Calculated properties

indium gallium antimonide In₂GaSb₃ (P3m1, no. 156), neutral Sb-site vacancy (VSb) (next to 3 Ga and 1 In), 24-atom cell by PBE+D3(BJ) (remark: doubtful) -> mean density of states in a window of roughly ±0.4 eV centred on EF 0.170 states/eV per atom
ordered Ga₀.₅Al₀.₅ (100) surface (C2/m, no. 12), 9.5 Å film by GGA-PBEsol -> WF 4.11 eV
InGa3Sb4 (P-43m) by GGA-PBEsol -> density 5.616 g/cm^3, ⟨dNN⟩ 2.677 Å, cell length a 6.213 Å, average bond length from In to its 4 closest atoms 2.775 Å, average bond length from Ga to its 4 closest atoms 2.663 Å
C40 NbSi₂ (0001) surface, 4.4 Å film by GGA-PBE (remark: doubtful: it includes the strain energy of another functional's geometry) -> γ_surf 2.20 J/m2
ordered Ge₀.₂₅Si₀.₇₅ (Cm, no. 8) by LDA -> average volume per atom 20.9 Å3/atom
scandium gallium nitride Sc₂GaN₃ (I4/mmm, no. 139), (001)-oriented surface, 19.7 Å film by HSE -> computed minimum direct band gap 1.391 eV
Pb2SSe (P3m1), (11-20) surface, 10.4 Å film by PET-MAD-S 1.6 (machine-learned potential) -> γ_surf 0.40 J/m2
ordered Hf₁.₅Zr₁.₅N₂O₃ (Cm, no. 8), neutral O-site vacancy (VO) (site 2 of 6), 32-atom cell, from the pure elements by MACE-MPA-0 (machine-learned potential) -> defect formation energy 6.31 eV
CaPbHfTiO6 (Pm) by revPBE+U (remark: doubtful) -> orientationally averaged effective hole mass (harmonic average) 1.661 m0
ordered Sn₀.₂₅Si₀.₂₅Ge₀.₅ (P4̄m2, no. 115), C substitutional on Ge (CGe), 1 in 16 by r2SCAN+SOC (remark: doubtful: it includes the strain energy of another functional's geometry) -> ΔE_sub 1.83 eV
chromium platinum telluride CrPtTe₂ (P3̄m1, no. 164), (112̄0)-oriented surface, 8.4 Å film by GGA-PBEsol -> computed E_gap 0.00 eV
CaSb2, (010) film, about 9 Å thick, with Ba for the outermost Ca by LDA -> WF 2.99 eV
Fe-Co-Ni compound FeCoNi (I4mm, no. 107) by SevenNet-0 (machine-learned potential) (remark: doubtful: it relaxed to a cell whose proportions differ from the given one's by over 8%) -> compression modulus 57 GPa; vs observed: FeCoNi (alloy, Fm-3m): bulk modulus = 177 GPa (from single-crystal sound velocities)
W2SSe3 (C2/m) by r2SCAN+D3(BJ) -> orientationally averaged effective hole mass (harmonic average) 0.798 m0
4H-ZnS (P6₃mc, no. 186), In substitutional on Zn (InZn) (site 2 of 2), 6.25% In by r²SCAN -> cell length a 3.839 Å, unit-cell parameter c 12.63 Å, average of the 4 shortest interatomic distances from the doping site 2.580 Å, atomic volume change ΔΩ/Ω0 2.895 %
ordered Sc₀.₅In₀.₂₅Al₀.₂₅N (Pmm2, no. 25), Sn substitutional on Al (SnAl), 1 in 4 by r²SCAN -> computed largest eigenvalue gap in the neighborhood of the Fermi level 1.657 eV, computed E_LUMO − E_HOMO 0.000 eV